Calculated properties

Calculations on GaNi₂La in R3̄m with r2SCAN meta-GGA yield an average volume per atom of 18.2 Å^3/atom.

With rVV10, we obtain for Zr₃S₂Se₄ in P3̄m1 an average volume per atom of 25.0 Å^3/atom.

With r2SCAN meta-GGA, we obtain for AlZr₂N in R3̄m (on the lattice of Ti2AlN) an in-plane ρ0 × λ (⊥ c) of 14.05 10⁻¹⁶ Ω m² and a (ρλ)_c of 16.00 10⁻¹⁶ Ω m².

With DFT (PBEsol), we obtain for wurtzite HgS in P63mc an average volume per atom of 25.4 Å^3/atom. Experiment gives HgS (F-43m) a volume of 25.05 Å³/atom (diffraction).

With DFT-LDA, we obtain for CuMgP in P4/nmm a ΔHf of -0.47 eV/atom.

With DFT-LDA, we obtain for Mo₆WCo in C2/m (remark: not the ground state) a D(E) averaged from about 0.4 eV below to about 0.4 eV above EF of 0.929 states/eV per atom, a spin polarisation near the Fermi level of -9.32 % and a highest spin magnetic moment among all atomic sites of 1.119 Bohr magnetons.

Calculations on PCl₃ (phosphorus trichloride) in P1̄ with DFT-LDA (remark: without LO-TO splitting) yield a highest-frequency Γ mode without LO–TO splitting of 496 cm^-1.

With DFT (PBEsol), we obtain for AuCo₃Ca₂ in R3̄m (+1% biaxial strain in the (10-10) plane) a D(E) averaged from about 0.2 eV below to about 0.2 eV above EF of 0.819 states/eV per atom, a spin polarisation near the Fermi level of -56.39 %, a highest spin magnetic moment among all atomic sites of 1.428 Bohr magnetons, an E(ε) − E(0) of 1.631 meV per atom and an average in-plane stress (tensile positive) of 1.613 GPa.